Calculated properties

formula & symmetry & experiment & theory & result \\
\hline
Fe2CoPt5Ni2 & No. 99 & - & EAM (force field) & C44 89.64 GPa \\
wurtzite GaAs & P63mc & - & GFN1-xTB (tight binding) & C44 24.35 GPa \\
Mg2CdZnSe4 & No. 123 & - & SevenNet-l3i5 (machine-learned potential) & C44 30.99 GPa; Poisson's ratio νH in the Hill approximation 0.300; polycrystalline longitudinal sound velocity 4.498 km s⁻¹; polycrystalline shear wave velocity 2.404 km s⁻¹; Debye characteristic temperature from elastic data 287.8 K \\
TiNb5N6 & No. 155 & - & PET-MAD-S 1.6 (machine-learned potential) & C44 180.6 GPa; Poisson's ratio νH in the Hill approximation 0.184; polycrystalline longitudinal sound velocity 7.886 km s⁻¹; polycrystalline shear wave velocity 4.905 km s⁻¹; Debye characteristic temperature from elastic data 735.2 K \\
InGaS3 & No. 194 & - & PET-MAD-S 1.6 (machine-learned potential) & C44 39.82 GPa; Poisson's ratio νH in the Hill approximation 0.340; polycrystalline longitudinal sound velocity 5.196 km s⁻¹; polycrystalline shear wave velocity 2.560 km s⁻¹; Debye characteristic temperature from elastic data 309.3 K \\
Fe7Co & No. 187 & - & MEAM (force field) & C44 48.07 GPa; Poisson's ratio νH in the Hill approximation 0.370; polycrystalline longitudinal sound velocity 5.592 km s⁻¹; polycrystalline shear wave velocity 2.543 km s⁻¹; Debye characteristic temperature from elastic data 376.2 K \\
beta-Sn3N4 & - & - & MACE-MPA-0 (machine-learned potential) & C44 27.90 GPa \\
Ir & - & C44 256 GPa (fcc, 298 K), Poisson's ratio 0.26 (fcc, 293 K), longitudinal speed of sound 5.38 km/s (fcc, 293 K), transverse speed of sound 3.29 km/s (polycrystal), Debye temperature 425 K (fcc, 0 K) & PW91 & C44 250.2 GPa; Poisson's ratio νH in the Hill approximation 0.249; polycrystalline longitudinal sound velocity 5.306 km s⁻¹; polycrystalline shear wave velocity 3.067 km s⁻¹; Debye characteristic temperature from elastic data 414.8 K \\